Calculated properties

According to EAM (force field), Co2Pd2Cu (I4mm) has a mean atomic volume of 12.9 Å³ per atom.
According to PET-MAD-S 1.6 (machine-learned potential), Ga4Al3InAs6Sb2 (Cm) (+2.4% uniaxial strain along [100]) has a mean atomic volume of 25.3 Å³ per atom.
According to EAM (force field), TaAg5 (C2/m) has a mean atomic volume of 17.3 Å³ per atom.
At the DFT-PBEsol level, Sc3Ga2Al3P8 (Cmm2) ((001) plane strained biaxially by +0.8%) shows a mean atomic volume of 22.3 Å³ per atom.
According to MACE-MPA-0 (machine-learned potential), VPd6In (P4/mmm) has a mean atomic volume of 15.7 Å³ per atom.
At the MACE-MPA-0 (machine-learned potential) level, Ti2Fe2In (P4/mbm) shows a mean atomic volume of 14.9 Å³ per atom.
At the DFT (LDA) level, strontium peroxide (I4/mmm) (-1% [100] uniaxial strain) shows a mean atomic volume of 13.1 Å³ per atom. Measurements on unstrained SrO2 (I4/mmm) find a volume of 13.76 Å³/atom (diffraction).
According to DFT-HSE06, Y4Ni2ZnGa (R-3m) has a mean atomic volume of 21.2 Å³ per atom.
At the DFT-PBEsol level, Eu2AgAuAs2 (P-6m2) (+2% uniaxial strain along [1-100]) shows a mean atomic volume of 22.5 Å³ per atom.
At the PET-OMAD-S (machine-learned potential) level, Hf2WPt (P4/mmm) shows a mean atomic volume of 17.8 Å³ per atom.
At the DFT (LDA) level, Nb4CrOsB4 (P4/m) shows a mean atomic volume of 11.2 Å³ per atom.
According to DFT-PBEsol, K2TeAt6 (I4/m) has a mean atomic volume of 43.1 Å³ per atom.
According to DFT-r2SCAN, RbCl2 (I4/mmm) ((110) plane strained biaxially by -1.5%) has a mean atomic volume of 34.2 Å³ per atom.
At the DFT-r2SCAN level, Sr3Ge2O7 (I4/mmm) (-3% [110] uniaxial strain) shows a mean atomic volume of 12.0 Å³ per atom.
At the DFT-r2SCAN level, AgAu3In4O8 (R-3m) shows a mean atomic volume of 14.7 Å³ per atom.
At the DFT (LDA) level, CaRuPtSi2 (I-4m2) shows a mean atomic volume of 16.3 Å³ per atom.